Computed values

Calculations on cubic ScHfIrCo in F$\bar{4}$3m (+2% biaxial strain in (110), no Poisson relaxation) with MS-PBEl yield a net spin moment of 0.27 μB per atom.
With PBEsol+SOC, we obtain for Mn6FeGaO2 in Fm-3m a net spin moment of 2.15 μB per atom.
With GGA-PBEsol, we obtain for tetragonal Ni$_{4}$Ag$_{5}$ in I4/mmm a net spin moment of 0.15 μB per atom.
Calculations on orthorhombic Y$_{2}$Ir$_{2}$Co in Immm (15 GPa) with AM05 yield a net spin moment of 0.16 μB per atom.
With DFT-LDA, we obtain for trigonal RbCuAlF$_{6}$ in P312 a net spin moment of 0.11 μB per atom.
With GGA-PBEsol, we obtain for monoclinic Ti$_{3}$Rh$_{6}$Fe$_{2}$Ni in C2/m a net spin moment of 0.39 μB per atom.
With r2SCAN meta-GGA, we obtain for cubic MoInF$_{6}$ in Fm$\bar{3}$m a net spin moment of 0.38 μB per atom.
With TM, we obtain for hexagonal CoNi$_{5}$ in P$\bar{6}$2m (+1% (0001) biaxial strain) a net spin moment of 0.85 μB per atom.
Calculations on cubic double perovskite barium iron molybdate (-0.8% (110) biaxial strain) with GGA-PBEsol yield a net spin moment of 0.40 μB per atom. As measured, Ba2FeMoO6 (Fm-3m) has a net moment of 0.39 μB/atom (give or take 0.1, with Fe on 1.5% of the Mo sites, at 5 K, by SQUID magnetometry, on a polycrystal).
Calculations on orthorhombic Li$_{3}$NpSe$_{4}$ in Fmmm with PBEsol+SOC yield a net spin moment of 0.21 μB per atom.
With PBEsol+SOC, we obtain for NpP in P-6m2 a net spin moment of 1.75 μB per atom.
With CAM-B3LYP, we obtain for trigonal Ca$_{2}$MnI$_{6}$ in P$\bar{3}$1m a net spin moment of 0.56 μB per atom.
Calculations on tetragonal Ta$_{4}$RhFe$_{3}$ in P4/mmm ([100]–[001] shear strain: +2.25%) with GGA-PBEsol yield a net spin moment of 0.43 μB per atom.
Calculations on tetragonal FeAu$_{12}$In$_{3}$ in P4/mmm with HSE06 hybrid DFT yield a net spin moment of 0.20 μB per atom.
With HSE06 hybrid DFT, we obtain for MgZnV2O6 in Amm2 (spins up-up-down) a net spin moment of 0.07 μB per atom.
With RS-DDH, we obtain for orthorhombic Ag$_{2}$CuF$_{4}$ in Cmce (-0.5% (001) biaxial strain) a net spin moment of 0.14 μB per atom.